## Mg2Zn2TeSe3 (R3m, no. 160)
PET-OMat-S (machine-learned potential) results
volume: 27 Å³/atom

## cobalt metal (Co) (Fm-3m, no. 225)
DFT (PBE) results
density of states within about 0.2 eV of the Fermi level: 1.188 states/eV per atom
mean Fermi velocity: 3.697 10⁵ m/s
spin polarisation near the Fermi level: -74.44 %
shear modulus (Hill average): 101.3 GPa
Young's modulus (Hill average): 262.1 GPa
elastic constant C11: 292.1 GPa
lab value: Young's modulus 199.7 GPa (β (fcc), 298 K), C11 225 GPa (298 K); Co (P63/mmc): shear modulus 78.5 GPa (298 K)

## zinc-blende hafnium(IV) carbide, under uniaxial strain of +1.2% in the [111] direction
rev-vdW-DF2 results
remark: without LO-TO splitting
highest zone-center phonon frequency: 559 cm-1

## 1T-hafnium(IV) selenide
r2SCAN+rVV10 results
remark: without LO-TO splitting
highest zone-center phonon frequency: 222 cm-1

## calcite calcium carbonate (R-3c, no. 167), (0001) biaxial strain, ε = -0.8%
r2SCAN meta-GGA results
mean electron effective mass: 1.83 m_e

## MnP-type nickel monosilicide, under uniaxial strain of +1.2% in the [001] direction
DFT-LDA results
density of states within about 0.2 eV of the Fermi level: 0.267 states/eV per atom
energy relative to the unstrained cell: 0.665 meV/atom
uniaxial stress, positive in tension: 1.466 GPa

## Cd5HgS3Se3 (P3m1)
revPBE results
volume: 28 Å³/atom

## LiV2O4 spinel
SCAN results
calculated band gap: 0.0 eV